formula	symmetry	system	theory	remark	result	measured
orthorhombic La₃PS₂	Immm	constrained to the Y₃PS₂ lattice	DFT-PBEsol	-	min. optical phonon freq. at Γ (imag. as negative) 86.59 cm⁻¹	-
Ca2LaNbO6	R3	-2% biaxial strain in the (0001) plane	DFT-PBEsol	without LO-TO splitting	highest optical phonon frequency at Γ 727 cm⁻¹	-
hexagonal silver gold aluminum oxide (AgAuAl₂O₄)	P6̄m2	(1+1) SL	DFT (r2SCAN)	-	theoretical density 7.931 g/cm³; ⟨d_NN⟩ 1.967 Å; length of lattice vector a 2.890 Å; c-axis lattice parameter 12.24 Å; average nearest-neighbor distance around Ag (CN = 2) 2.109 Å; average nearest-neighbor distance around Au (CN = 2) 2.117 Å	-
monoclinic lead silicide (PbSi₅)	C2/m	+2.4% equibiaxial strain in (001), other strain components zero	DFT-PBEsol	-	E(ε) − E(0) 14.31 meV per atom; avg. in-plane stress (+ = tension) 3.998 GPa	-
CdI2-type silicon disulfide	P3̄m1	+2.25% axial strain in the [112̄0] direction	r²SCAN+rVV10	-	calculated lowest direct bandgap 2.243 eV	-
tetragonal SrHg₂Al₂ intermetallic	I4/mmm	-	DFT (r2SCAN)	-	length of lattice vector a 4.374 Å; c-axis lattice parameter 12.22 Å; theoretical density 7.711 g/cm³; ⟨d_NN⟩ 2.858 Å	-
hexagonal lithium barium copper arsenide (LiBa₂CuAs₂)	P6̄m2	-	DFT (LDA)	doubtful: the gap is so narrow that the bands may be inverted	hole conductivity effective mass (directional harmonic mean) 0.078 m_e	-
orthorhombic BiNO₂F₆	Cmmm	P = 3 GPa	HSEsol	-	calculated lowest direct bandgap 5.238 eV	-
anatase-type tin dioxide	I4₁/amd	-	DFT-PBEsol	-	enthalpy of formation -1.7 eV atom⁻¹	SnO2 (rutile, P42/mnm): formation enthalpy -138.8 kcal/mol
stannite Cu₂CdSiTe₄	I4̄2m	-	hybrid DFT (HSE06)	-	mean atomic volume 28 Å³/atom	-
orthorhombic GeFBr	Pmn2₁	-	r²SCAN+rVV10	-	mean atomic volume 22 Å³/atom	-
monoclinic K₄H₂ClBr	P2/m	-	DD-RSH-CAM	-	calculated lowest direct bandgap 6.724 eV	-
tetragonal Pd₂CoAu intermetallic	P4/mmm	-	DFT (r2SCAN)	-	min. optical phonon freq. at Γ (imag. as negative) 74.47 cm⁻¹	-
rhombohedral gallium(II) sulfide	R3̄m	-	rev-vdW-DF2	-	mean atomic volume 22 Å³/atom	GaS (P63/mmc): volume 21.57 Å³/atom (diffraction)
tetragonal NbPt₆Sn intermetallic	P4/mmm	-	rMS-RPBEl	-	average DOS within approximately ±0.2 eV of the Fermi level 0.628 states/eV per atom	-
trigonal Hf₂TiSSe₅	P3m1	-	rVV10	-	enthalpy of formation -1.3 eV atom⁻¹	-